[DFT-PBEsol] BaZnO2 [Pna21], (100) surface, 12.6 Å film: CBM depth below vacuum = 1.08 eV
[HSEsol] CdSnO3 [Pnma], (100) surface, 8.4 Å film: CBM depth below vacuum = 5.00 eV
[DFT-HSE06] Ca2CdSb2 [Pnma], (010) surface, 4.6 Å film: CBM depth below vacuum = 3.14 eV
[r²SCAN+rVV10] (100) ordered AlAs0.2Sb0.8 surface [No. 44], film thickness 6.4 Å: CBM depth below vacuum = 4.94 eV
[PBE0@PBE] Cs2PtF6 [Fm-3m], (110) surface, 9.5 Å film: CBM depth below vacuum = 3.13 eV
[rVV10] ordered HfS1.5Se0.5 [No. 6], two-dimensional structure, 2 layers thick: CBM depth below vacuum = 5.20 eV
[sX-LDA] ordered Hf0.5Zr0.5SSe [No. 8], two-dimensional structure, 3 layers thick (remark: doubtful): CBM depth below vacuum = 5.36 eV
[HLE16] (010) ordered Cd0.8Hg0.2S0.6Se0.4 surface [No. 160], film thickness 6.3 Å: CBM depth below vacuum = 4.88 eV
[DFT-PBEsol] SnGe3Se3Te [R3m], (11-20) surface, 8.1 Å film: CBM depth below vacuum = 4.15 eV
[DFT-PBEsol] calcium aluminum oxide CaAl2O4 [No. 11], (010)-oriented surface, film thickness 5.7 Å: CBM depth below vacuum = 1.65 eV
[DFT-PBEsol] (001) SnRbCl2I surface [No. 11], film thickness 8.2 Å: CBM depth below vacuum = 3.02 eV
[MS-PBEl] (11-20) Mg2CaAsSb surface [No. 156], film thickness 11.2 Å: CBM depth below vacuum = 3.01 eV
[DFT (LDA)] (010) Ge3SSeTe surface [No. 8], film thickness 9.9 Å: CBM depth below vacuum = 4.39 eV
[DFT-r2SCAN] hafnium platinum nickel silicide Hf2PtNiSi2 [No. 160], (11-20)-oriented surface, film thickness 4.2 Å: CBM depth below vacuum = 3.77 eV
[DFT-r2SCAN] (0001) intermetallic Mg3Bi2 surface [No. 167], film thickness 17.2 Å: CBM depth below vacuum = 4.72 eV
[DFT-PBEsol] ScSbSe3, sheet: CBM depth below vacuum = 4.61 eV
[rev-vdW-DF2] sodium platinum selenide Na2PtSe2 [No. 36], (100)-oriented surface, film thickness 7.4 Å: CBM depth below vacuum = 3.49 eV
[r²SCAN+rVV10] barium strontium chromium fluoride BaSr2CrF8 [No. 2], (110)-oriented surface, film thickness 3.5 Å: CBM depth below vacuum = 2.12 eV
[DFT-PBEsol] (010) ordered In0.5Ga0.5P surface [No. 8], film thickness 6.0 Å: CBM depth below vacuum = 4.85 eV
[DFT (LDA)] AlOCl [Pca21], sheet, 1 layer: CBM depth below vacuum = 3.95 eV
[SCAN] CdPb3SSe3, two-dimensional structure (remark: doubtful): CBM depth below vacuum = 3.45 eV
[DFT-HSE06] (110) Al2SiSe surface [No. 122], film thickness 10.1 Å: CBM depth below vacuum = 4.39 eV
[DFT-PBEsol] rubidium cadmium tin chloride Rb2CdSnCl6 [No. 148], (10-10)-oriented surface, film thickness 8.7 Å: CBM depth below vacuum = 3.41 eV
[DFT-HSE06] (110) ordered Sn0.5Si1.5GeC surface [No. 42], film thickness 9.8 Å: CBM depth below vacuum = 4.42 eV
[rev-vdW-DF2] CdI2-type HfS2, two-dimensional structure, 2 layers thick: CBM depth below vacuum = 5.36 eV
[LAK] molybdenum telluride MoTe2 [No. 187], two-dimensional structure, 2 layers thick: CBM depth below vacuum = 3.69 eV; vs lab value: MoTe2 (P63/mmc): electron affinity = 4.14 eV (film, 5.6 nm, UPS valence edge combined with the Tauc gap)
[DFT-r2SCAN] Sn3Ge2Si [Cm], (010) surface, 4.3 Å film, hydrogen-capped: CBM depth below vacuum = 3.11 eV
[r²SCAN+D3(BJ)] Cu2TeBr6 [No. 148], two-dimensional structure, number of layers: 1: CBM depth below vacuum = 4.52 eV
[r²SCAN+rVV10] SnMgAt4, two-dimensional structure: CBM depth below vacuum = 3.40 eV
[HISS] Ga5As3Sb2 [I-4m2], (100) surface, 8.3 Å film: CBM depth below vacuum = 3.80 eV
[rev-vdW-DF2] TaS2H [No. 160], two-dimensional structure, number of layers: 1: CBM depth below vacuum = 4.28 eV
[r²SCAN+D3(BJ)] (100) Rh2O3(II)-type Ga2O3 surface, film thickness 3.7 Å: CBM depth below vacuum = 4.40 eV; vs lab value: Ga2O3 (C2/m): electron affinity = 4 eV (single crystal, (100) face, photoemission spectroscopy)